Crystal, Space group, Case, Functional, Remark, Result, lab value
tetragonal Fe₇Pd, No. 139, -, N12, -, net magnetic moment 2.26 μB per atom, -
Mg3La3NiPd2, P-62m, -, r²SCAN, -, volume 23.5 Å³ per atom, -
monoclinic SrSb₂Co₂O₇, No. 5, -, PBE+U, -, lattice constant a 9.664 Å; lattice constant b 5.429 Å; lattice constant c 8.563 Å; β of the conventional cell 111.4 °, -
monoclinic Nb₄Rh₄As₃P, No. 6, -, WC, doubtful: it includes the strain energy of another functional's geometry, formation energy -0.68 eV per atom, -
orthorhombic LaY₂O₄, No. 63, -, GGA-PBEsol, without LO-TO splitting, highest zone-center phonon frequency 501 cm⁻¹, -
tetragonal TaP, No. 109, under uniaxial strain of -0.8% in the [110] direction, GGA-PBEsol, -, calculated band gap 0.00 eV, "unstrained TaP (I41md): band gap = 0 eV (metallic, no gap)"
1T-VS2, P-3m1, -, LDA, -, elastic constant C13 25.57 GPa; elastic constant C33 68.44 GPa; elastic constant C44 33.13 GPa; Poisson's ratio (Hill average) 0.193, -
orthorhombic Cd₃HgTe₄, No. 42, under uniaxial strain of +1.5% in the [110] direction, HSE, -, calculated smallest direct gap 1.033 eV; hole mass (harmonic mean over directions) 0.182 m_e, "Cd0.75Hg0.25Te (alloy, F-43m): optical gap = 1.15 eV (film, electrodeposited as x = 0.72, annealed at 300 C with Hg loss, optical absorption)"
SnSe, Pm-3m, -, GGA-PBEsol, -, formation energy -0.24 eV per atom, SnSe (Pnma): formation enthalpy = -89.96 kJ/mol
tetragonal SrCa₄Ag₅, No. 123, "biaxial ε∥ = -0.5%, (001) plane", PET-OMat-S (machine-learned potential), -, "energy relative to the unstrained cell 0.179 meV/atom; mean in-plane stress, positive in tension -0.215 GPa", -
HfNb2P, Cmcm, -, GGA-PBEsol, -, formation energy -0.83 eV per atom, -
Ge2C3, C2/m, on the lattice of Si2C3, GGA-PBEsol, -, median energy of the optical transitions 5.665 eV, -
hexagonal Ba₄Rh₂AuZn, No. 187, -, r²SCAN, -, formation energy -0.39 eV per atom, -
Co3Ni, I4/mmm, +2% uniaxial strain along [110], r²SCAN, -, "density of states within about 0.2 eV of the Fermi level 0.794 states/eV per atom; spin polarisation near the Fermi level -66.61 %; largest spin moment on one atom 1.939 μB; energy relative to the unstrained cell 3.300 meV/atom; uniaxial stress, positive in tension 4.671 GPa", -
hexagonal VPt₃, No. 194, -, r²SCAN, -, formation energy -0.50 eV per atom, VPt3 (I4/mmm): formation enthalpy = -110 kJ/mol (direct synthesis calorimetry at 1473 K)
cubic CoFe₇, No. 225, in the unit cell of CoCu₇, MS1, "doubtful: the cells may be in different spin or electronic states, so their differences needn't come from the stated change", density of states within about 0.2 eV of the Fermi level 1.028 states/eV per atom; spin polarisation near the Fermi level -74.83 %; largest spin moment on one atom 2.659 μB, -